Q: What does hybrid DFT (HSE06) give for ZnBeSe2 in Cm?
A: The volume is 20.0 Å³ per atom.

Task: estimate the r2SCAN+rVV10 result for RbSbTe₂ in R3̄m.
Answer: volume 36.8 Å³ per atom

Task: estimate the r2SCAN+U result for Ca₂CoMoO₆ in R3.
Answer: volume 11.7 Å³ per atom

Task: estimate the DFT (r2SCAN) result for La₃Sb in P6₃/mmc.
Answer: volume 31.7 Å³ per atom

Q: What does r2SCAN+rVV10 give for RbHgBr₃ in R3̄c?
A: The volume is 32.9 Å³ per atom.

Q: What does r2SCAN+rVV10 give for Rb₂SBr₆ in Fm3̄m?
A: The volume is 30.6 Å³ per atom.

Q: What does rev-vdW-DF2 give for tungsten oxytetrachloride (WOCl₄) in I4?
A: The volume is 23.4 Å³ per atom.
Experimentally, it has a volume of 23.94 Å³/atom (diffraction).

Task: estimate the r2SCAN+rVV10 result for KLiNb₂O₆ in R3.
Answer: volume 12.3 Å³ per atom